We ran r2SCAN+U on the lithium cobalt aluminum oxide LiCoAl2O5 (space group P2/m) and found that its V/N is 9.7 A^3/atom.

In experiments on GeO2 (P42/mnm), the volume is 9.21 Å³/atom (diffraction). When GeO2 (space group P41212) is calculated with r2SCAN+rVV10, the V/N is 14.0 A^3/atom.

When ordered W0.5Mo0.5S2 (space group P-6m2) is calculated with HSE06+D3, the V/N is 16.7 A^3/atom.

Experimentally, LiAlH4 (P21/c) has a volume of 11.47 Å³/atom (diffraction). We ran r2SCAN+rVV10 on LiAlH4 (space group I-4) and found that its V/N is 13.8 A^3/atom.

We ran r2SCAN on Hf2AlGe2 (space group P-3m1) and found that its V/N is 20.4 A^3/atom.

We ran r2SCAN on the lanthanum iron nitride LaFeN2 (space group P4/mmm) and found that its V/N is 13.3 A^3/atom.

When LuCrSeS (space group R3m) is calculated with r2SCAN, the V/N is 27.1 A^3/atom.

We ran r2SCAN on Pd4Se (space group P-421c) and found that its V/N is 15.8 A^3/atom.

We ran PBE on NaLi2 (space group Fd-3m) and found that its V/N is 26.3 A^3/atom.

We ran r2SCAN+rVV10 on Sn2(BO3)I (space group P321) and found that its V/N is 20.9 A^3/atom.

When ordered Rb0.5K0.5CuH2 (space group C2) is calculated with r2SCAN, the V/N is 16.6 A^3/atom.

When the lanthanum aluminum bromide La2Al2Br (space group P6_3/mmc) is calculated with PBEsol, the V/N is 26.9 A^3/atom.